compound & space group & lab value & theory & result \\
\hline
NdNbO4 & C2/c & - & r2SCAN & mean phonon frequency (Nd) 143 cm-1; mean phonon frequency (Nb) 263 cm-1; mean phonon frequency (O) 428 cm-1 \\
YNi$_2$B$_2$C & I4/mmm & - & r2SCAN & mean phonon frequency (Y) 160 cm-1; mean phonon frequency (Ni) 219 cm-1; mean phonon frequency (B) 539 cm-1; mean phonon frequency (C) 621 cm-1 \\
Ba$_3$ZrNb$_2$O$_9$ & P$\bar{3}$m1 & - & r2SCAN & mean phonon frequency 295 cm-1; Debye temperature of the mean phonon frequency 566 K; widest phonon gap 61 cm-1; zero point energy 54.9 meV/atom; isochoric specific heat at 298 K 0.371 J/(g K) \\
Sr3AsN & Pnma & - & r2SCAN+rVV10 & mean phonon frequency (Sr) 116 cm-1; mean phonon frequency (As) 110 cm-1; mean phonon frequency (N) 339 cm-1 \\
MgNi$_2$O$_3$ & P$\bar{3}$m1 & - & r2SCAN+U & mean phonon frequency (Mg) 347 cm-1; mean phonon frequency (Ni) 231 cm-1; mean phonon frequency (O) 432 cm-1 \\
YO2 & P-1 & - & r2SCAN & mean phonon frequency (Y) 190 cm-1; mean phonon frequency (O) 397 cm-1 \\
ZrCl$_4$ & P2/c & - & r2SCAN+rVV10 & mean phonon frequency (Zr) 179 cm-1; mean phonon frequency (Cl) 177 cm-1 \\
ZnGeAsP & I2$_1$2$_1$2$_1$ & - & r2SCAN & mean phonon frequency (Zn) 154 cm-1; mean phonon frequency (Ge) 195 cm-1; mean phonon frequency (As) 187 cm-1; mean phonon frequency (P) 304 cm-1 \\
dissakisite-(La) (CaLaMgAl$_2$Si$_3$O$_{12}$(OH)) & - & - & r2SCAN & mean phonon frequency (O) 506 cm-1 \\
Ba$_3$Nb$_2$O$_7$ & I4/mmm & - & r2SCAN & mean phonon frequency 285 cm-1; Debye temperature of the mean phonon frequency 547 K; widest phonon gap 0 cm-1; zero point energy 53.1 meV/atom; isochoric specific heat at 298 K 0.351 J/(g K) \\
Ca$_2$CrN$_3$ & P$\bar{1}$ & - & r2SCAN & mean phonon frequency (Ca) 206 cm-1; mean phonon frequency (Cr) 397 cm-1; mean phonon frequency (N) 480 cm-1 \\
Mg$_4$Se$_3$S & Pm$\bar{3}$m & - & r2SCAN & mean phonon frequency (Mg) 203 cm-1; mean phonon frequency (Se) 139 cm-1; mean phonon frequency (S) 194 cm-1 \\
Ru$_3$Al$_2$B$_2$ & Cmmm & - & r2SCAN & mean phonon frequency (Ru) 178 cm-1; mean phonon frequency (Al) 318 cm-1; mean phonon frequency (B) 514 cm-1 \\
WMoTe$_2$S$_2$ & P$\bar{6}$m2 & - & r2SCAN+rVV10 & mean phonon frequency (W) 155 cm-1; mean phonon frequency (Mo) 216 cm-1; mean phonon frequency (Te) 145 cm-1; mean phonon frequency (S) 312 cm-1 \\
GaSiTe & R$\bar{3}$m & - & r2SCAN+rVV10 & mean phonon frequency (Ga) 169 cm-1; mean phonon frequency (Si) 317 cm-1; mean phonon frequency (Te) 111 cm-1 \\
Mn$_{15}$O$_{20}$Br$_6$ & Fm$\bar{3}$m & - & r2SCAN+U & mean phonon frequency (Mn) 268 cm-1; mean phonon frequency (O) 460 cm-1; mean phonon frequency (Br) 112 cm-1 \\
Ruddlesden–Popper Sr3Ti2O7 & I4/mmm & - & r2SCAN & mean phonon frequency (Sr) 134 cm-1; mean phonon frequency (Ti) 310 cm-1; mean phonon frequency (O) 382 cm-1 \\
Li$_4$RuH$_6$ & R$\bar{3}$c & - & r2SCAN & mean phonon frequency (Li) 308 cm-1; mean phonon frequency (Ru) 184 cm-1; mean phonon frequency (H) 1041 cm-1 \\
Cu(NO$_3$)$_2$ & P$\bar{1}$ & - & r2SCAN+rVV10 & mean phonon frequency (Cu) 186 cm-1; mean phonon frequency (N) 927 cm-1; mean phonon frequency (O) 507 cm-1 \\
Ag$_2$Al$_2$TeSe$_3$ & C2 & - & r2SCAN+rVV10 & mean phonon frequency (Ag) 74 cm-1; mean phonon frequency (Al) 303 cm-1; mean phonon frequency (Te) 114 cm-1; mean phonon frequency (Se) 150 cm-1 \\
6H-RbMgCl$_3$ & P6$_3$/mmc & - & r2SCAN+rVV10 & mean phonon frequency (Rb) 61 cm-1; mean phonon frequency (Mg) 249 cm-1; mean phonon frequency (Cl) 152 cm-1 \\
MgAl2S4 & R-3m & - & r2SCAN+rVV10 & mean phonon frequency (Mg) 251 cm-1; mean phonon frequency (Al) 322 cm-1; mean phonon frequency (S) 257 cm-1 \\
CuMgO2 & I4_1/amd & - & r2SCAN & mean phonon frequency (Cu) 213 cm-1; mean phonon frequency (Mg) 332 cm-1; mean phonon frequency (O) 430 cm-1 \\
Na2FeF5 & C2/c & - & r2SCAN+U & mean phonon frequency (Na) 200 cm-1; mean phonon frequency (Fe) 277 cm-1; mean phonon frequency (F) 278 cm-1 \\
Ruddlesden-Popper Ca$_3$Ru$_2$O$_7$ & - & Debye temperature = 437 K (calorimetric, from the low-temperature T^3 heat capacity coefficient) & r2SCAN & mean phonon frequency 321 cm-1; Debye temperature of the mean phonon frequency 616 K; widest phonon gap 0 cm-1; zero point energy 59.7 meV/atom; isochoric specific heat at 298 K 0.555 J/(g K) \\
Rb$_2$AgBrF$_8$ & Immm & - & r2SCAN & mean phonon frequency (Rb) 77 cm-1; mean phonon frequency (Ag) 199 cm-1; mean phonon frequency (Br) 216 cm-1; mean phonon frequency (F) 259 cm-1 \\
CoIrAsO6 & P-31c & - & r2SCAN+U & mean phonon frequency (Co) 181 cm-1; mean phonon frequency (Ir) 198 cm-1; mean phonon frequency (As) 269 cm-1; mean phonon frequency (O) 482 cm-1 \\
Ba$_3$BiN & P6$_3$/mmc & - & r2SCAN+rVV10 & mean phonon frequency (Ba) 81 cm-1; mean phonon frequency (Bi) 55 cm-1; mean phonon frequency (N) 301 cm-1 \\
K$_2$CuVS$_4$ & Fddd & - & r2SCAN+rVV10 & mean phonon frequency (K) 105 cm-1; mean phonon frequency (Cu) 142 cm-1; mean phonon frequency (V) 320 cm-1; mean phonon frequency (S) 237 cm-1 \\
DyCo3B2 & P6/mmm & - & r2SCAN & mean phonon frequency (Dy) 119 cm-1; mean phonon frequency (Co) 238 cm-1; mean phonon frequency (B) 509 cm-1 \\
Sr$_2$Ru$_7$O$_{18}$ & P$\bar{1}$ & - & r2SCAN & mean phonon frequency (Sr) 96 cm-1; mean phonon frequency (Ru) 250 cm-1; mean phonon frequency (O) 446 cm-1 \\
Nb$_2$C & P$\bar{3}$m1 & - & r2SCAN & mean phonon frequency (Nb) 207 cm-1; mean phonon frequency (C) 589 cm-1 \\